DFT results

BaCaFeN₂ (C2/m) / HSE06 / calculated E_gap 1.70 eV
KCu₃S₂ (C2/m) / HSE06 / calculated E_gap 1.56 eV; vs expt.: band gap = 1.46 eV (powder, UV-vis absorption)
Ag₂BeGeSe₄ (I-4) / HSE06 / calculated E_gap 1.74 eV
ReSb₇As₂₄Te₄₈ (Cm) / r2SCAN+rVV10 / calculated E_gap 0.07 eV
KInSb₄ (Pnma) / HSE06 / calculated E_gap 0.71 eV
CuCd₂GaTe₄ (Pmn2₁) / HSE06 / calculated E_gap 1.39 eV
As₂Te₂Se (R-3m) / HSE06 / calculated E_gap 0.76 eV; vs expt.: As2Te2Se (amorphous): optical gap = 0.83 eV (298 K, photon energy where absorption coefficient is about 8 cm-1, optical transmission)
CsPbBr₂Cl (Cmcm) / HSEsol / calculated E_gap 3.71 eV; vs expt.: CsPbBr2Cl (alloy, Pnma): band gap = 2.59 eV
Re3Ni7 (C2/m) / revTPSS / calculated E_gap 0.00 eV
columbite-type MgV2O6 (Pbcn) / HSE06 / calculated E_gap 3.72 eV
Li₃MgPd₂ (Pmm2) / r2SCAN+rVV10 / calculated E_gap 0.00 eV
Ir₇Al (Fm-3m) / r²SCAN / calculated E_gap 0.00 eV
Ag₂ZnAlF₇ (Imma) / r²SCAN / calculated E_gap 2.26 eV
Na₂CdSiO₄ (Pc) / evGW0 / calculated E_gap 5.71 eV
Fe₇Al(PO₄)₈ (P1) / r2SCAN+U / calculated E_gap 3.10 eV
MgAlCrO₄ spinel (Imma) / HSE06 / calculated E_gap 5.20 eV
matlockite-type calcium chlorofluoride / GW (G0W0 from r2SCAN) / calculated E_gap 9.35 eV
Cs₂MnS₂ (Ibam) / HSE06 / calculated E_gap 3.54 eV
Gd2Zr2N3 (C2/m) / r²SCAN / calculated E_gap 0.00 eV
Hg₂Nb₂O₇ (Fd-3m) / G0W0 with spin-orbit coupling / calculated E_gap 1.78 eV; vs expt.: band gap = 1.8 eV
HgZn₂S₃ (Fdd2) / HSE06 / calculated E_gap 2.15 eV
K₂Y₂B₂TeO₁₀ (P2₁/c) / r²SCAN / calculated E_gap 3.95 eV
Ca₂Cd₂Bi₃ (C2/m) / r2SCAN+rVV10 / calculated E_gap 0.00 eV
Gd2MgO4 (Pnma) / r²SCAN / calculated E_gap 3.57 eV
BaMoSiO6 (Fddd) / HSE06 / calculated E_gap 4.37 eV
CuAlP₂S₆ (P2₁) / HSE06 / calculated E_gap 3.29 eV
Cu6SnWS8 (P-4m2) / r²SCAN / calculated E_gap 0.00 eV
BaSrAuN (Cmcm) / HSE06 / calculated E_gap 0.13 eV
MgZnSi2P4 (I-4) / HSE06 / calculated E_gap 2.01 eV
γ-magnesium orthogermanate / r2SCAN+U+rVV10 / calculated E_gap 4.14 eV; vs expt.: Mg2GeO4 (spinel, Fd-3m): optical gap = 5.1 eV (film, spectroscopic ellipsometry)
Sc3Pt7Si4 (C2/m) / r²SCAN / calculated E_gap 0.00 eV
BaAg₂GeS₄ (I-42m) / DD-r2SCANH with spin-orbit coupling / calculated E_gap 2.09 eV; vs expt.: optical gap = 2.02 eV (at room temperature, by diffuse reflectance, on a polycrystalline sample)